First-principles data

With r²SCAN+rVV10, we obtain for La3AsPO (P21/m) a volume of 27.1 Å³ per atom.
With r²SCAN+rVV10, we obtain for SnP2Se3S3 (R3) a volume of 24.5 Å³ per atom.
With r²SCAN+rVV10, we obtain for Rb4Au6Se3S2 (P31m) a volume of 29.7 Å³ per atom.
With r²SCAN, we obtain for TaRuB (Pmma) a volume of 12.1 Å³ per atom.
Calculations on YAgF4 (I41/amd) with r²SCAN yield a volume of 14.1 Å³ per atom.
With r²SCAN, we obtain for Sc3Zr3MnTe2 (P-62m) a volume of 22.3 Å³ per atom.
Calculations on Ba2Ca2Zn (I4/mmm) with r²SCAN yield a volume of 43.8 Å³ per atom.
With r²SCAN, we obtain for SrAgZnSi2 (I-4m2) a volume of 19.6 Å³ per atom.
With r²SCAN+rVV10, we obtain for Zn(IO3)(OH) (Cc) a volume of 13.8 Å³ per atom.
With r²SCAN+U, we obtain for KMgMoF6 (Imma) a volume of 16.2 Å³ per atom.
Measurements on Eu3AuO6 (P-1) find a volume of 14.30 Å³/atom (diffraction). Calculations on Eu3AuO6 (P-1) with r²SCAN yield a volume of 14.3 Å³ per atom.
With r²SCAN+rVV10, we obtain for K2TiSb2S6 (C2/m) a volume of 25.5 Å³ per atom.
With r²SCAN+U+rVV10, we obtain for Tl2CdMnCl6 (R-3) a volume of 25.8 Å³ per atom.
Calculations on Y10Ge3Te3 (P-62m) with r²SCAN yield a volume of 26.1 Å³ per atom.
Calculations on LaPtGa4 (Cmcm) with r²SCAN yield a volume of 19.4 Å³ per atom.
Calculations on K4As2O5 (Cm) with r²SCAN yield a volume of 19.3 Å³ per atom.
With r²SCAN+U, we obtain for CeNiF6 (Fm-3m) a volume of 17.9 Å³ per atom.
Calculations on ScMnNiP2 (I-4m2) with r²SCAN yield a volume of 13.6 Å³ per atom.
With r²SCAN+rVV10, we obtain for KNpS3 (Pm-3m) a volume of 27.3 Å³ per atom.
With r²SCAN, we obtain for V2Ru3Pt3 (Pmmm) a volume of 13.9 Å³ per atom.
With r²SCAN, we obtain for cobalt sesquisulfide (Pbcn) a volume of 13.5 Å³ per atom.
Experimentally, Li2Co(PO4)F (Pnma) has a volume of 10.08 Å³/atom (293 K, diffraction). Calculations on Li2Co(PO4)F (Pnma) with r²SCAN+U yield a volume of 10.0 Å³ per atom.
With r²SCAN, we obtain for Mn2PdAu5 (Pbam) a volume of 16.6 Å³ per atom.
With r²SCAN+rVV10, we obtain for Tl4Y3BiSe8 (R-3m) a volume of 28.9 Å³ per atom.